Computed values

## Ni3CoSi2 (space group P2_1/m), +2.4% biaxial strain in the (001) plane
PET-OMat-S (machine-learned potential) results
strain energy E_s: 11.46 meV atom⁻¹
mean in-plane stress σ_∥ (positive = tensile): 6.790 GPa

## FeB-type MnB (space group Pnma), at 3 GPa
DFT (LDA) results
net magnetization: 0.93 μB per atom
experimental value: MnB (Pnma) at ambient pressure: saturation moment per atom = 0.96 μB (extrapolated to 0 K)

## Zn2CdMgO4 (space group Pm), +3% biaxial strain in the (100) plane
DFT-PBE results
volume per atom: 13.5 Å^3/atom

## InGa3O6 (space group Cm), -2% uniaxial strain along [100]
GFN1-xTB (tight binding) results
strain energy E_s: 1.830 meV atom⁻¹
uniaxial normal stress (compression negative): -2.473 GPa

## NiPdGe (space group P3m1)
DFT-PBE results
a-axis lattice constant: 4.083 Å
cell length c: 5.901 Å
theoretical density: 9.267 g/cm³
mean nearest-neighbour distance: 2.436 Å
experimental value: NiPdGe (PbFCl type, P4/nmm): density = 9.74 g/cm³ (X-ray density, X-ray diffraction)

## rutile hafnium dioxide, +2% biaxial strain in the (001) plane
DFT-PBE results
remark: without LO-TO splitting
highest-frequency Γ mode without LO–TO splitting: 742 1/cm
experimental value: unstrained HfO2 (P21/c): highest zone-centre phonon = 773 cm⁻¹ (Raman scattering)

## LaYTi2O6 (space group P4/mmm), at 9 GPa
RPBE results
electronic DOS in a window of about ±0.2 eV centered on the Fermi energy: 0.383 states/eV per atom

## Ni4ZnO7 (space group C2/c)
PBE+U results
E_form: -0.90 eV per atom

## Li3PS4 (space group I-42m)
BLYP+D3(BJ) results
E_form: -1.23 eV per atom

## AlPdMg2 (space group F-43m)
PET-MAD-S 1.6 (machine-learned potential) results
Voigt–Reuss–Hill shear modulus: 33.69 GPa
aggregate Young's modulus Y (VRH): 88.68 GPa
elastic stiffness c11: 95.07 GPa
elastic stiffness c12: 73.00 GPa
elastic stiffness c44: 67.98 GPa
Voigt-Reuss-Hill Poisson ratio ν_VRH: 0.316

## ZrZnI6 (space group R3)
PET-OMat-S+D3(BJ) (machine-learned potential) results
elastic stiffness c44: 6.68 GPa

## Sr2AlTaO6 (strontium aluminum tantalate) (space group P4/mmm)
MACE-MPA-0 (machine-learned potential) results
volume per atom: 12.4 Å^3/atom

## V3Li3S5Se (space group Cm), -0.75% biaxial strain in the (001) plane
DFT-PBEsol results
longest S–neighbour distance in the first coordination sphere: 2.660 Å
out-of-plane strain normal to (001): 0.626 %

## AlSc2YN4 (space group I4/mmm)
SevenNet-l3i5 (machine-learned potential) results
compression modulus: 185 GPa

## GaIn2As3 (space group Imm2)
DFT-PBEsol results
E_form: -0.23 eV per atom

## Sr4AgCuO8 (space group C2/m)
DFT-PBE results
volume per atom: 14.3 Å^3/atom

## Th3Al2 (space group P4/mbm)
DFT-r2SCAN results
remark: without LO-TO splitting
highest-frequency Γ mode without LO–TO splitting: 313 1/cm

## TaSi5C3Ge3 (space group Pm)
DFT-r2SCAN results
remark: doubtful: it includes the strain energy of another functional's geometry
E_form: 0.32 eV per atom

## tetrataenite (NiFe)
DFT-PBEsol results
net magnetization: 1.60 μB per atom
experimental value: NiFe (alloy, Fm-3m): saturation moment per atom = 1.64 μB (magnetic induction)

## ZrCrCN (space group P4/mmm), on the lattice of VZrCN
DFT-PBEsol results
electronic DOS in a window of about ±0.2 eV centered on the Fermi energy: 0.562 states/eV per atom
mean Fermi velocity ⟨v_F⟩: 3.377 10⁵ m/s
electron spin polarization in an energy window around E_F: 57.13 %
highest spin moment of any atom: 2.275 Bohr magnetons

## SnGe (space group P-6m2), +2% biaxial strain in the (11-20) plane
GFN1-xTB (tight binding) results
strain energy E_s: 7.594 meV atom⁻¹
mean in-plane stress σ_∥ (positive = tensile): 2.112 GPa

## SnHfSr2O6 (space group Fm-3m)
GW (G0W0@PBE) results
calculated bandgap: 5.67 eV

## SnGeSc2Te5 (space group R3m)
optB88-vdW results
electronic DOS in a window of about ±0.2 eV centered on the Fermi energy: 0.208 states/eV per atom

## griceite (lithium fluoride)
SCAN results
Voigt–Reuss–Hill shear modulus: 58.61 GPa
aggregate Young's modulus Y (VRH): 141.4 GPa
elastic stiffness c11: 147.4 GPa
elastic stiffness c12: 46.76 GPa
elastic stiffness c44: 64.87 GPa
experimental value: shear modulus = 48.82 GPa (NaCl structure, polycrystal, 298 K, Voigt-Reuss-Hill average of single-crystal constants, from single-crystal elastic constants), Young's modulus = 118.64 GPa (NaCl structure, polycrystal, 298 K, Voigt-Reuss-Hill average of single-crystal constants, from single-crystal elastic constants), C11 = 114 GPa (single crystal, 298 K, adiabatic), C12 = 47.67 GPa (NaCl type, single crystal, 298 K), C44 = 63.64 GPa (NaCl type, single crystal, 298 K)

## wurtzite aluminium arsenide (space group P6_3mc), -1.2% uniaxial strain along [11-20]
r2SCAN+D4 results
volume per atom: 22.5 Å^3/atom
experimental value: unstrained AlAs (F-43m): volume = 22.67 Å³/atom (diffraction)

## AlAgLi2 (space group F-43m)
DFT-PBE results
E_form: -0.26 eV per atom

## α-cristobalite silicon(IV) oxide (space group P4_12_12)
DFT-PBEsol results
calculated minimum vertical band gap: 5.551 eV
experimental value: SiO2 (P42/mnm): optical gap = 8.75 eV (single crystal, 290 K, optical absorption threshold)

## β-carborundum, +0.5% biaxial strain in the (001) plane
DFT-PBE results
calculated bandgap: 1.29 eV
experimental value: unstrained SiC (β (cubic, diamond-type), F-43m): band gap = 2.2 eV

## rutile vanadium(IV) oxide
DFT-PBEsol results
electronic DOS in a window of about ±0.2 eV centered on the Fermi energy: 0.502 states/eV per atom
electron spin polarization in an energy window around E_F: 83.29 %
highest spin moment of any atom: 0.801 Bohr magnetons

## LiBSe2 (space group R3m)
MACE-MPA-0 (machine-learned potential) results
lowest zone-center optical phonon frequency (negative if imaginary): 73.80 1/cm

## tetragonal caesium superoxide (space group I4/mmm), at 4 GPa
DFT (LDA) results
lowest zone-center optical phonon frequency (negative if imaginary): 198.4 1/cm

## half-Heusler BiPdDy
DFT-PBE results
remark: not the ground state
a-axis lattice constant: 6.775 Å
theoretical density: 10.21 g/cm³
mean nearest-neighbour distance: 2.934 Å
experimental value: a = 6.63 Å (half-Heusler, MgAgAs-type (C1b), powder X-ray diffraction)